First-principles data

1. Ga$_2$AlBN$_4$ (space group P3m1): PET-OMat-S (machine-learned potential) C$_{44}$ 98.10 GPa, polycrystalline Poisson's ratio ν (Hill average) 0.368, empirically predicted hardness H$_V$ 8.688 GPa, polycrystalline longitudinal sound velocity 7.568 km/s, polycrystalline transverse sound velocity 3.457 km/s, Debye temperature from elastic wave velocities 537.4 K
2. CaSn2S3 (space group P-3m1): PET-MAD-S 1.6 (machine-learned potential) C$_{44}$ 45.03 GPa, polycrystalline Poisson's ratio ν (Hill average) 0.272, polycrystalline longitudinal sound velocity 4.894 km/s, polycrystalline transverse sound velocity 2.739 km/s, Debye temperature from elastic wave velocities 312.6 K
3. barium sulfate (space group I4$_1$/amd): PET-OMat-S (machine-learned potential) C$_{44}$ 27.68 GPa, polycrystalline Poisson's ratio ν (Hill average) 0.261, polycrystalline longitudinal sound velocity 4.862 km/s, polycrystalline transverse sound velocity 2.766 km/s, Debye temperature from elastic wave velocities 357.6 K [measured: BaSO4 (Pnma): longitudinal speed of sound 4.37 km/s (from the elastic moduli and density), transverse speed of sound 2.258 km/s (295 K, Voigt-Reuss-Hill average of measured elastic constants); BaSO4 (barite, Pnma): Poisson's ratio 0.31 (isotropic polycrystalline average)]
4. cadmium metaarsenate (space group P$\bar{3}$1m): PET-OMAD-S (machine-learned potential) C$_{44}$ 40.04 GPa, polycrystalline Poisson's ratio ν (Hill average) 0.305, polycrystalline longitudinal sound velocity 6.107 km/s, polycrystalline transverse sound velocity 3.232 km/s, Debye temperature from elastic wave velocities 478.8 K
5. NbHf$_5$C$_6$ (niobium hafnium carbide) (space group P$\bar{3}$m1): PET-OMAD-S (machine-learned potential) C$_{44}$ 192.0 GPa, polycrystalline Poisson's ratio ν (Hill average) 0.219, polycrystalline longitudinal sound velocity 6.125 km/s, polycrystalline transverse sound velocity 3.675 km/s, Debye temperature from elastic wave velocities 528.5 K
6. CdZn4S4Se (space group I-4m2): SevenNet-0 (machine-learned potential) C$_{44}$ 33.73 GPa, polycrystalline Poisson's ratio ν (Hill average) 0.329, polycrystalline longitudinal sound velocity 4.724 km/s, polycrystalline transverse sound velocity 2.383 km/s, Debye temperature from elastic wave velocities 283.8 K
7. In-Pt-Ag compound In$_2$PtAg (space group P4/mmm): PET-MAD-S 1.6 (machine-learned potential) (remark: doubtful: it relaxed to a cell whose proportions differ from the given one's by over 8%) C$_{44}$ 34.24 GPa, polycrystalline Poisson's ratio ν (Hill average) 0.444
8. Zr-Cu-Sn compound ZrCu$_2$Sn (space group Fm$\bar{3}$m): HSE12 C$_{44}$ 49.61 GPa, polycrystalline Poisson's ratio ν (Hill average) 0.363, polycrystalline longitudinal sound velocity 4.553 km/s, polycrystalline transverse sound velocity 2.110 km/s, Debye temperature from elastic wave velocities 278.0 K
9. CaLa2Hg3 (space group P4/mmm): SevenNet-0 (machine-learned potential) C$_{44}$ 12.96 GPa, polycrystalline Poisson's ratio ν (Hill average) 0.395, polycrystalline longitudinal sound velocity 2.527 km/s, polycrystalline transverse sound velocity 1.054 km/s, Debye temperature from elastic wave velocities 115.1 K
10. Ca-Pt-Sn compound Ca$_2$Pt$_3$Sn (space group R$\bar{3}$m): SevenNet-l3i5 (machine-learned potential) C$_{44}$ 28.31 GPa, polycrystalline Poisson's ratio ν (Hill average) 0.358, polycrystalline longitudinal sound velocity 3.911 km/s, polycrystalline transverse sound velocity 1.841 km/s, Debye temperature from elastic wave velocities 225.6 K
11. CuHfN$_2$ (copper hafnium nitride) (space group I4$_1$/amd): PET-OMat-S (machine-learned potential) C$_{44}$ 63.60 GPa, polycrystalline Poisson's ratio ν (Hill average) 0.311, polycrystalline longitudinal sound velocity 5.375 km/s, polycrystalline transverse sound velocity 2.816 km/s, Debye temperature from elastic wave velocities 414.6 K
12. Sc-Ir-Ga compound Sc$_2$Ir$_3$Ga (space group R$\bar{3}$m): PET-OMat-S (machine-learned potential) C$_{44}$ 52.80 GPa, polycrystalline Poisson's ratio ν (Hill average) 0.320, polycrystalline longitudinal sound velocity 4.796 km/s, polycrystalline transverse sound velocity 2.467 km/s, Debye temperature from elastic wave velocities 321.4 K